{"compound": "orthorhombic lanthanum indate", "space_group": "Pnma, No. 62", "method": "RPBE", "volume per atom [Å3/atom]": 14.9, "lab value": "volume = 13.97 Å³/atom (295 K, diffraction)"}
{"compound": "Gd4GaSbS9", "space_group": "Aea2", "method": "DFT (PBE)", "volume per atom [Å3/atom]": 22.8, "lab value": "volume = 22.16 Å³/atom (293 K, diffraction)"}
{"compound": "GaMo4S8", "space_group": "F-43m", "method": "r²SCAN-L", "volume per atom [Å3/atom]": 18.1, "lab value": "volume = 17.77 Å³/atom (diffraction)"}
{"compound": "cerium tetraboride (CeB4)", "space_group": "P4/mbm, No. 127", "method": "revTPSS", "volume per atom [Å3/atom]": 10.3, "lab value": "volume = 10.64 Å³/atom (diffraction)"}
{"compound": "manganese sulfate (MnSO4)", "space_group": "Cmcm, No. 63", "method": "r²SCAN+D4", "volume per atom [Å3/atom]": 11.9, "lab value": "volume = 12.09 Å³/atom (diffraction)"}
{"compound": "hexagonal niobium diboride", "method": "BEEF-vdW", "volume per atom [Å3/atom]": 9.3}
{"compound": "AuIn2", "space_group": "Fm-3m", "method": "PBEsol, at 300 K with vibrations, on the crystal relaxed again in that", "volume per atom [Å3/atom]": 23.7, "lab value": "volume = 22.91 Å³/atom (diffraction)"}
{"compound": "niobium pentafluoride (NbF5)", "space_group": "C2/m, No. 12", "method": "HSEsol", "remark": "it relaxed far from the starting structure", "volume per atom [Å3/atom]": 17.4, "lab value": "volume = 14.72 Å³/atom (diffraction)"}
{"compound": "Bi2CdS4", "space_group": "C2/m", "method": "hybrid DFT (HSE06)", "volume per atom [Å3/atom]": 25.5}
{"compound": "tetragonal thallium monoselenide", "method": "r²SCAN+rVV10", "volume per atom [Å3/atom]": 28.3, "lab value": "volume = 28.02 Å³/atom (diffraction)"}
{"compound": "ytterbium(II) chloride (YbCl2)", "space_group": "Pbca, No. 61", "method": "DFT (PBE)", "volume per atom [Å3/atom]": 25.9, "lab value": "volume = 25.61 Å³/atom (diffraction)"}
{"compound": "barium iridate (BaIrO3)", "space_group": "Pm-3m, No. 221", "method": "r²SCAN+rVV10", "volume per atom [Å3/atom]": 12.9, "lab value": "volume = 13.79 Å³/atom (diffraction)"}
{"compound": "Tl2Hg3S4", "space_group": "C2/c, No. 15", "method": "r²SCAN+D3", "volume per atom [Å3/atom]": 25.7, "lab value": "volume = 25.07 Å³/atom (293 K, diffraction)"}
{"compound": "nichromite (nickel chromite)", "method": "hybrid DFT (HSE06)", "volume per atom [Å3/atom]": 10.2, "lab value": "volume = 10.24 Å³/atom (302 K, diffraction)"}
{"compound": "monoclinic Cu6Sn5", "method": "r²SCAN0", "volume per atom [Å3/atom]": 17.5, "lab value": "volume = 17.78 Å³/atom (diffraction)"}
{"compound": "tetragonal pentamolybdenum trisilicide", "method": "optB88-vdW", "volume per atom [Å3/atom]": 14.5, "lab value": "volume = 14.17 Å³/atom (diffraction)"}
{"compound": "SrGe2", "space_group": "P-3m1", "method": "AM05", "volume per atom [Å3/atom]": 24.8, "lab value": "volume = 25.11 Å³/atom (diffraction)"}
{"compound": "Pd2In3", "space_group": "P-3m1, No. 164", "method": "PBE0", "volume per atom [Å3/atom]": 20.0}
{"compound": "rhombohedral titanium trifluoride", "space_group": "R-3c, No. 167", "method": "HSE06+D3", "volume per atom [Å3/atom]": 13.6, "lab value": "volume = 14.53 Å³/atom (diffraction)"}
{"compound": "KF", "space_group": "Fm-3m", "method": "optB86b-vdW", "volume per atom [Å3/atom]": 18.9, "lab value": "volume = 19.11 Å³/atom (diffraction)"}
{"compound": "D022 titanium trialuminide", "space_group": "I4/mmm, No. 139", "method": "DFT (r2SCAN)", "volume per atom [Å3/atom]": 15.7}
{"compound": "Ti2AlC MAX phase", "space_group": "P63/mmc", "method": "rev-vdW-DF2", "volume per atom [Å3/atom]": 13.8}
{"compound": "Ba6Ge25", "space_group": "P4132", "method": "r²SCAN+D4", "volume per atom [Å3/atom]": 25.1}
{"compound": "LiMnPO4", "space_group": "Pnma", "method": "HSE06+D3", "remark": "D3 may have made this false", "volume per atom [Å3/atom]": 10.5, "lab value": "volume = 10.81 Å³/atom (diffraction)"}